First-principles data

Calculations on Ga4AsPSb2 in P-4m2 (+3.38% shear strain between [110] and [001]) with GGA-PBE yield an average nearest-neighbor distance of 2.519 angstrom, a minimum distance from P to its nearest neighbors of 2.453 angstrom and a longest center-to-vertex distance in the P coordination polyhedron of 2.477 angstrom.
With LDA, we obtain for Sc3W3Bi2 in Amm2 (at 2 GPa) a mean density of states in a window of roughly ±0.2 eV centred on EF of 0.869 states/eV per atom.
With HSE, we obtain for ordered Ge₀.₇₅Si₀.₂₅ in Pmn2₁, No. 31 (-0.75% [001] uniaxial strain) a theoretical Eg of 0.77 eV.
Calculations on TaNb₂WC₄ in Pmm2, No. 25 (+4.5% isotropic strain within the (001) plane) with GGA-PBEsol yield an a-axis lattice constant of 2.978 angstrom, a lattice parameter b of 3.118 angstrom, a c lattice constant of 10.08 angstrom, a mass density of 10.62 g/cm³, an average nearest-neighbor distance of 2.260 angstrom and a minimum distance from C to its nearest neighbors of 2.202 angstrom.
With GGA-PBEsol, we obtain for a 2D form of InS (+0.8% in-plane uniaxial strain perpendicular to the shortest lattice vector) (remark: doubtful) a hole effective mass (harmonic mean over directions) of 4.881 m₀.
With PBEsol+SOC, we obtain for LiYInP₂ in Pmmm, No. 47 (constrained to the LiYAgP₂ lattice) (remark: doubtful: the k-mesh, or the interpolation on it, may be too coarse) a mean density of states in a window of roughly ±0.2 eV centred on EF of 0.341 states/eV per atom.
With MS2, we obtain for Cu₂PbSnTe₄ in I4̄, No. 82 a mean density of states in a window of roughly ±0.2 eV centred on EF of 0.405 states/eV per atom.
With PBE+D3, we obtain for Ca₃Ag₃P₂Bi in P6̄, No. 174 (remark: doubtful: it includes the strain energy of another functional's geometry) a ΔHf of -0.76 eV/atom.
With r²SCAN, we obtain for a 2D form of NbSeTe (in-plane strain: -2%, biaxial) a mean density of states in a window of roughly ±0.2 eV centred on EF of 0.934 states/eV per atom, a strain energy per atom of 9.807 meV/atom and a mean in-plane 2D stress (positive = tensile) of -2.107 N/m.
With PBE0, we obtain for ordered Mg₀.₅Zn₀.₅O in C2/m, No. 12 (+3% [010] uniaxial strain) a theoretical Eg of 4.42 eV. Measurements on Mg0.5Zn0.5O (alloy) find a band gap of 4.5 eV (film).
With LDA, we obtain for BiPb₂NbO₆ in Pmm2, No. 25 a CBM effective mass of 0.54 m₀.
Calculations on NiAgPt₂ in P4/mmm, No. 123 with MACE-MPA-0 (machine-learned potential) yield a ΔHf of 0.08 eV/atom.
Calculations on HfRh3 in Pm-3m (at 15 GPa) with GGA-PBEsol yield a mean density of states in a window of roughly ±0.2 eV centred on EF of 0.782 states/eV per atom, a ⟨vF⟩ of 4.736 10⁵ m/s and a Tm of 2851 K. In experiments on HfRh3 (Pm-3m) at ambient pressure, the melting point is 2278 K (quoted from Okamoto's review of the experimental Hf-Rh phase diagram).
With r²SCAN, we obtain for Ti₆CN₅ in P2/m, No. 10 a mean density of states in a window of roughly ±0.4 eV centred on EF of 0.373 states/eV per atom.
With PBE+D3, we obtain for gamma-Si₃N₄ (remark: doubtful: it includes the strain energy of another functional's geometry) a ΔHf of -1.06 eV/atom. In the lab, it shows a formation enthalpy of -776 kJ/mol (powder, oxide melt drop solution calorimetry).
Calculations on GeBi₃SbS₇ in P3m1, No. 156 with rVV10 (remark: without LO-TO splitting) yield an ω_max(Γ) of 259 cm^-1.
With MACE-MPA-0 (machine-learned potential), we obtain for Lu in P63/mmc a lowest zone-center optical phonon frequency (negative if imaginary) of 52.55 cm^-1.
Calculations on Fe₃Co₂Ni₇ in P4̄m2, No. 115 with RPBE yield a mean density of states in a window of roughly ±0.4 eV centred on EF of 0.730 states/eV per atom, a spin polarisation in the vicinity of the Fermi level of -53.97 % and a largest atomic spin magnetic moment of 2.856 μB.
With GGA-PBEsol, we obtain for NaLiNb2O6 in R3 (+1% biaxial strain in the (11-20) plane) (remark: doubtful) a hole effective mass (harmonic mean over directions) of 3.327 m₀.
With GGA-PBE, we obtain for SmPdGa₃ in I4̄m2, No. 119 a mass density of 7.820 g/cm³, an average nearest-neighbor distance of 2.698 angstrom, an a-axis lattice constant of 4.274 angstrom, a c lattice constant of 10.83 angstrom and an average nearest-neighbor distance at the 4-coordinate Pd site of 2.579 angstrom.
Calculations on Hf₂SnSiO₈ in Cmm2, No. 35 with GGA-PBE yield a cell volume per atom of 11.4 A^3/atom.
Calculations on a 2D form of ordered W₀.₅Mo₀.₅S₂ with GGA-PBEsol yield a theoretical Eg (direct) of 1.818 eV.
Calculations on FeBi₂SnO₆ in R3, No. 146 with SevenNet-0 (machine-learned potential) yield a single-crystal elastic constant C44 of 29.96 GPa, a νH of 0.344, a longitudinal sound velocity vl (polycrystalline) of 3.846 km s⁻¹, a speed of sound (shear waves, polycrystal) of 1.877 km s⁻¹ and a Debye temperature derived from elastic moduli of 260.6 K.
Calculations on Li₄VCO₆ in C2, No. 5 with r²SCAN (remark: doubtful) yield a CBM effective mass of 9.22 m₀.